When Sb2Te2Se3 (C2/m) is calculated with r2SCAN+D3(BJ), the volume is 33 A^3/atom.
When CsK4CuBi2 (R-3m) is calculated with PBEsol, the volume is 38 A^3/atom.
When HgSbTeI (Cm) is calculated with r²SCAN, the volume is 37 A^3/atom.
We ran PET-OMat-S (machine-learned potential) on Sc3Al2As3Se3 (Pmm2) and found that its volume is 29 A^3/atom.
When Ti10TaNb (C2/m) is calculated with PBEsol (remark: doubtful: it relaxed to a cell whose proportions differ from the given one's by over 8%), the volume is 17 A^3/atom.
We ran GAM on K2PbMo2O8 (R-3m) and found that its volume is 18 A^3/atom.
Experimentally, BiNbO4 (P-1) has a volume of 13.55 Å³/atom (diffraction). When bismuth niobate (I4_1/a) is calculated with SevenNet-0 (machine-learned potential), the volume is 14 A^3/atom.
We ran PBEsol on Ca2Co3O5 (Cmmm) and found that its volume is 11 A^3/atom.
We ran r²SCAN on Sc4GaC2Bi (P-6m2) and found that its volume is 18 A^3/atom.
We ran PET-MAD-S 1.6 (machine-learned potential) on CsKZn2Sb2 (C2/m) and found that its volume is 34 A^3/atom.
When Fe2Co8Ni5Pd (Cm) is calculated with r²SCAN, the volume is 11 A^3/atom.
We ran r²SCAN on BaZn (Pm-3m) and found that its volume is 34 A^3/atom.
When Pt6Al3In5Si (R3) is calculated with PBEsol, the volume is 18 A^3/atom.
When Fe2CoSi (I4/mmm) is calculated with PBEsol, the volume is 10 A^3/atom.
We ran LDA on CdHgZn2Te4 (Pm) and found that its volume is 30 A^3/atom.
We ran r²SCAN on Zn4Al (C2/m) and found that its volume is 15 A^3/atom.
When CuAgHgSiS4 (Pc) is calculated with PBEsol, the volume is 20 A^3/atom.
When Sc3GeTe2 (Fddd) is calculated with PBEsol, the volume is 23 A^3/atom.
We ran PET-OMat-S (machine-learned potential) on Ag2ZnSiS4 (Pmn2_1) and found that its volume is 21 A^3/atom.
We ran r²SCAN on AuCuIn (I4/mmm) and found that its volume is 18 A^3/atom.
When LaPtGe2 (Cmcm) is calculated with PBEsol, the volume is 21 A^3/atom.
We ran r²SCAN on TaMoRhCo (Fmmm) and found that its volume is 14 A^3/atom.
We ran PBEsol on ZrSc2Sn (P4/mmm) and found that its volume is 22 A^3/atom.
We ran HSE06 on LiCu3Cl4 (I-42m) and found that its volume is 20 A^3/atom.